With GW (G0W0@PBEsol), we obtain for Ga4PAs3 [Amm2] a theoretical band gap of 1.15 eV. When Ga4PAs3 (alloy, F-43m) is measured, the band gap is 1.72 eV (film, photoluminescence).
With GW (G0W0@PBE), we obtain for CuAu-ordered InAlAs2 [P-4m2] a theoretical band gap of 1.36 eV.
With GGA-PBE, we obtain for MnCo intermetallic [P4/mmm] (-3% biaxial (110) strain at constant perpendicular cell length) a theoretical band gap of 0.00 eV.
Calculations on potassium yttrium sulfide (KYS2) [R-3m] with GW (G0W0@PBE) yield a theoretical band gap of 3.85 eV. Measurements on KYS2 (R-3m) find a band gap of 4.01 eV (doped, band edge in photoluminescence excitation).
With HSE06, we obtain for zirconium silicate (ZrSiO4) [C2/m] a theoretical band gap of 6.08 eV. Experimentally, ZrSiO4 (amorphous) has a band gap of 6.0 eV.
With HSE06, we obtain for AlBN2 [Pmma] a theoretical band gap of 3.58 eV.
Calculations on half-Heusler hafnium nickel tin [F-43m] with WC yield a theoretical band gap of 0.40 eV. Experimentally, HfNiSn (F-43m) has a band gap of 0.22 eV (half-Heusler, approximate, undoped).
With rSCAN, we obtain for NbWCN [P3m1] a theoretical band gap of 0.00 eV.